## SnSi2O6 (space group C2/c)
r2SCAN+rVV10 results
total magnetic moment per atom: 0.00 μ_B/atom

## monoclinic ZrO2
DFT (r2SCAN) results
mean atomic volume: 11.8 Å^3/atom
expt.: volume 11.88 Å³/atom (diffraction)

## Sc2SiSe (space group Cmcm)
DFT (r2SCAN) results
theoretical density: 4.26 g/cm^3
energy relative to competing phases: 4 meV/atom
cohesive energy (E_coh): 5.18 eV atom⁻¹
Fermi-level density of states: 0.45 per eV per atom

## MgHfO3 (space group R-3)
hybrid DFT (HSE06) results
theoretical direct gap E_g^dir: 6.81 eV
theoretical density: 7.25 g/cm^3
energy relative to competing phases: 55 meV/atom

## Mn2Fe5Al (space group P4/mmm), (001) surface, slab: large
DFT (r2SCAN) results
r²SCAN ΔE_ads(H): -0.926 eV

## gudmundite (FeSbS)
r2SCAN+rVV10 results
B_0: 134 GPa

## Sc5Ge3 (space group P63/mcm), (11-22)-oriented surface
DFT (r2SCAN) results
work function φ: 3.52 eV

## Pt2PdSi (space group Cmcm), (041)-oriented surface
DFT (r2SCAN) results
γ_surf: 1.59 J m⁻²